* CsAu$_{3}$Te$_{2}$ [P$\bar{3}$m1, trigonal]: HSE06 calculated E$_{gap}$ 2.76 eV
* ordered Hg$_{0.25}$Cd$_{0.75}$Se [C2/m, monoclinic]: HSE06 calculated E$_{gap}$ 2.02 eV
* Li$_{4}$MgAl [Immm, orthorhombic]: r2SCAN calculated E$_{gap}$ 0.00 eV
* Ca$_{2}$PbO$_{4}$ (calcium plumbate) [Pbam, orthorhombic]: HSE06 calculated E$_{gap}$ 2.87 eV [lab value: band gap = 2.94 eV (orthorhombic, powder)]
* AuTe2Cl [Cmcm]: HSE06 calculated E$_{gap}$ 0.26 eV
* NaMgAs [P4/nmm]: HSE06 calculated E$_{gap}$ 1.78 eV
* CaNH (calcium imide) [R3m, rhombohedral]: evGW0 calculated E$_{gap}$ 4.05 eV
* KBaScH$_{6}$ [F$\bar{4}$3m, cubic]: r2SCAN+rVV10 calculated E$_{gap}$ 2.98 eV
* MgS$_{2}$ [Pa$\bar{3}$, cubic]: HSE06 calculated E$_{gap}$ 3.53 eV
* CsPb$_{2}$Ta$_{3}$O$_{10}$ [P4/mmm, tetragonal]: HSE06 calculated E$_{gap}$ 3.16 eV
* Te2O5 [P21]: HSE06 calculated E$_{gap}$ 3.17 eV
* NaTl(BH$_{4}$)$_{2}$ [R$\bar{3}$m, rhombohedral]: HSE06 calculated E$_{gap}$ 4.92 eV
* BiSeBr (bismuth selenobromide) [Pmn2$_{1}$, orthorhombic]: HSE06 calculated E$_{gap}$ 1.89 eV [lab value: BiSeBr (Pnma): optical gap = 1.54 eV (light polarised E perpendicular to c)]
* potassium Kurrol's salt (KPO3) [P21/c]: HSE06 calculated E$_{gap}$ 7.02 eV
* K$_{2}$TiGeSe$_{4}$ [I$\bar{4}$2m, tetragonal]: r2SCAN calculated E$_{gap}$ 1.68 eV
* Rb3RhH6 [P-3m1]: HSE06 calculated E$_{gap}$ 3.25 eV
* Hg$_{2}$SO$_{4}$ (mercury(I) sulfate) [Pmma, orthorhombic]: an optimally tuned hybrid with spin-orbit coupling calculated E$_{gap}$ 4.17 eV
* LiInI [I4/mmm, tetragonal]: r2SCAN+rVV10 calculated E$_{gap}$ 0.00 eV
* InTaF$_{6}$ [R$\bar{3}$, rhombohedral]: HSE06 calculated E$_{gap}$ 4.57 eV
* CoPS (cobalt phosphosulfide) [Pmn2$_{1}$, orthorhombic]: HSE06 calculated E$_{gap}$ 1.17 eV [lab value: CoPS (pyrite-type derivative, tetragonal): band gap = 0.4 eV (298 K)]
* MgGe$_{2}$As$_{2}$S$_{2}$ [P$\bar{3}$m1, trigonal]: r2SCAN+rVV10 calculated E$_{gap}$ 1.27 eV
* CaYbNi2H4 [P4/mmm]: r2SCAN calculated E$_{gap}$ 0.00 eV
* orthorhombic dicalcium silicide: HSE06 calculated E$_{gap}$ 0.71 eV [lab value: band gap = 0.9 eV (298 K, from conductivity slope or optical absorption edge, not stated which)]
* KZn2(BO3)Cl2 [R32]: HSE06 calculated E$_{gap}$ 5.59 eV [lab value: optical gap = 6.39 eV (UV absorption)]
* Li$_{2}$TiCu [P4/nmm, tetragonal]: r2SCAN calculated E$_{gap}$ 0.00 eV
* CaBiI$_{2}$ [R$\bar{3}$m, rhombohedral]: HSE06 calculated E$_{gap}$ 1.17 eV
* monoclinic barium bismuthate [C2/m, monoclinic]: HSE06 calculated E$_{gap}$ 0.93 eV
* ordered In$_{0.5}$Al$_{0.5}$S [I4/mcm, tetragonal]: HSE06 calculated E$_{gap}$ 0.33 eV
* RbGeI$_{3}$ (rubidium germanium iodide) [R3c, rhombohedral], start: r²SCAN: GW (G₀W₀@r2SCAN) calculated E$_{gap}$ 1.71 eV
* LiSbS$_{2}$ [C2/c, monoclinic]: HSE06 with spin-orbit coupling calculated E$_{gap}$ 0.64 eV
* PdPtS$_{2}$ [Pmmm, orthorhombic]: HSE06 calculated E$_{gap}$ 0.99 eV
* Ca$_{2}$ScN$_{2}$ [P$\bar{3}$m1, trigonal]: PBEsol calculated E$_{gap}$ 0.00 eV